First-principles data

Cd₂Hg₄Se₃S₃ (space group No. 1), +2% (010) biaxial strain | PET-MAD-S 1.6 (machine-learned potential) | volume 28.1 Å³/atom
NbPt₈ (space group No. 139) | PBEsol | volume 15.1 Å³/atom
CuInHf₂O₆ (space group No. 146) | MACE-MPA-0 (machine-learned potential) | volume 12.8 Å³/atom
Cd2PbS3 (space group P-3m1) | r2SCAN | volume 22.3 Å³/atom
BaAl₂Zr₂O₈ (space group No. 147) | r2SCAN | volume 17.8 Å³/atom
Ti₇GaN₂ (space group No. 225) | r2SCAN | volume 14.1 Å³/atom
IrNiSi4 (space group R-3m), +0.8% uniaxial strain along [0001] | PET-OMAD-S (machine-learned potential) | volume 14.2 Å³/atom
MoAg (space group No. 166) | PET-OMat-S (machine-learned potential) | volume 16.5 Å³/atom
Co5Cu4 (space group I4/mmm) | r2SCAN | volume 11.2 Å³/atom
Sr₂Pt₄Si₃ (space group No. 119), -1% (100) biaxial strain | MACE-MPA-0 (machine-learned potential) | volume 19.7 Å³/atom
Sc4PSeS2 (space group P2/m), -1% biaxial strain in the (100) plane | r2SCAN | volume 18.5 Å³/atom
HfTaNb₄B₈ (space group No. 12) | r2SCAN | volume 10.6 Å³/atom
Mg7Se5Te2 (space group R3m) | PET-OMat-S (machine-learned potential) | volume 29.0 Å³/atom
C₄H₁₂Br₄FeP (space group No. 216), +2% (001) biaxial strain | HSE06+D3 | volume 16.2 Å³/atom
Hf₃Pt₂NiSi₃ (space group No. 156) | r2SCAN | volume 17.7 Å³/atom
Co₂NiGa₃ (space group No. 123), -0.5% (001) biaxial strain | MACE-MPA-0 (machine-learned potential) (remark: doubtful: it relaxed to a cell whose proportions differ from the given one's by over 8%) | volume 12.1 Å³/atom
MoPt₃S₈ (space group No. 12) | rev-vdW-DF2 | volume 18.5 Å³/atom
Ti₄TaC₅ (space group No. 87), pressure: 15 GPa | r2SCAN | volume 9.9 Å³/atom
NbMnAl (space group P63/mmc), spins ferromagnetic | PBEsol | volume 14.7 Å³/atom
thortveitite-type Lu₂Si₂O₇, pressure: 4.5 GPa | PBEsol | volume 12.1 Å³/atom; vs expt.: Lu2Si2O7 (C2/m) at ambient pressure: volume 12.51 Å³/atom (293 K, diffraction)
ZnNi₅ (space group No. 65), +3% [100] uniaxial strain | PET-OMat-S (machine-learned potential) | volume 11.2 Å³/atom
FePd₆Ni₂ (space group No. 69), +2.4% (001) biaxial strain | PET-OMat-S (machine-learned potential) | volume 14.3 Å³/atom
Zr₂STe₃ (space group No. 6) | rev-vdW-DF2 | volume 28.5 Å³/atom
PbHg₂SeTe₂ (space group No. 156), pressure: 2 GPa | PET-OMAD-S (machine-learned potential) | volume 34.1 Å³/atom